Computed values

| formula | space group | expt. | theory | calculated band-gap energy [eV] |
|---|---|---|---|---|
| alpha-ZrNCl | Pmmn, No. 59 | ZrNCl (R-3m): band gap 2.5 eV | hybrid DFT (HSE06) | 2.89 |
| HgCl·H2O | C2, No. 5 | - | r2SCAN+D4 | 3.35 |